Calculated properties

formula	space group	system	measured	functional	remark	result
Cu2SiS3	Cmc21	-	Cu2SiS3 (Cc): band gap 2.56 eV (powder)	HSE06+D3	-	calculated bandgap energy 2.5 eV
CuIrO4	Cmmm	-	-	r2SCAN	-	volume 10 Å³/atom
CdZnSeS	R3m	-	-	Boltzmann equation in r2SCAN	-	proportion of κL due to wave-like phonon tunnelling at 300 K (Boltzmann equation, r2SCAN) 1.77 %; κph anisotropy ratio (max/min, 300 K, r2SCAN-BTE) 1.07; lowest directional κL at 300 K (r2SCAN, phonon BTE) 5.41 W/mK; mean fractional phonon linewidth at T = 300 K from r²SCAN Boltzmann transport calculations 3.23 %; r2SCAN BTE lattice thermal conductivity at 300 K, averaged over x, y and z 5.53 W/mK
trigonal Pt2HgS3	#164	-	-	HSE06	-	calculated bandgap energy 0.0 eV
tetragonal Pd7YAs2(118)	#139	-	-	r2SCAN	-	work function Φ 4.7 eV
hexagonal Hf4SiN3	#194	-	-	r2SCAN, for the best-conducting or the mean polarisation	above a zero of ε1 at 1.04 eV that is too damped to count	lowest plasmon energy for the electric field along the most conductive direction or averaged over directions 18.74 eV
MgCdSeS	Pca21	temperature: 300	-	Boltzmann equation in r2SCAN	-	r2SCAN BTE lattice thermal conductivity at 300 K, averaged over x, y and z 4.89 W/mK; r2SCAN phonon thermal conductivity κph in the direction of poorest heat conduction at 300 K 4.31 W/mK; κph anisotropy ratio (max/min, 300 K, r2SCAN-BTE) 1.37; mean fractional phonon linewidth at T = 300 K from r²SCAN Boltzmann transport calculations 1.36 %; proportion of κL due to wave-like phonon tunnelling at 300 K (Boltzmann equation, r2SCAN) 2.61 %
hexagonal Ta3GeC2(10-12)	#194	-	-	r2SCAN	-	surface energy 1.8 J/m²
ordered scheelite-type Mo2FeBi3O12	-	-	-	r2SCAN+U	-	magnetic moment 0.0 μB/atom
monoclinic Sc4SiTe3(121)	#13	-	-	r2SCAN	-	work function Φ 3.5 eV
monoclinic FeCuNa2O4	#10	-	-	HSE06	-	calculated Eg^dir 1.87 eV; volumetric mass density 4.62 g cm⁻³; energy above the lowest-energy combination of other phases 66 meV atom⁻¹
orthorhombic Au2Ca(031)	#74	-	-	r2SCAN+rVV10	-	work function Φ 3.3 eV
tetragonal Sn2Cu2Pr	#139	-	-	r2SCAN+rVV10	4f moments left out	magnetic moment 0.0 μB/atom
tetragonal WNb2Si2	#127	spin-orbit: if heavy	-	the Boltzmann equation for a metal (on r2SCAN's electron-phonon coupling, with PBEsol's spin-orbit correction)	-	phonon-limited electrical resistivity at 300 K (r2SCAN, including any spin-orbit correction) 41.51 μΩ-cm; phonon-limited resistivity along the most conductive direction at 300 K 36.82 μΩ-cm; electrical resistivity anisotropy ratio (max/min) 1.51; electronic mean free path ℓ at T = 300 K from r²SCAN, with any spin–orbit coupling correction included 3.9 nm; electron Drude lifetime τD at T = 300 K from r2SCAN, with spin–orbit correction if any 7.6 fs; ρ(300 K) for 8 nm × 8 nm wire (r2SCAN, SOC-corrected where applicable) 53.6 μΩ-cm
orthorhombic NiSrAs2(010)	#63	NSP calculation	-	r2SCAN+rVV10	-	surface energy 0.9 J/m²
Y2MgNi2	P4/mbm	-	-	r2SCAN	-	formation energy -0.3 eV/atom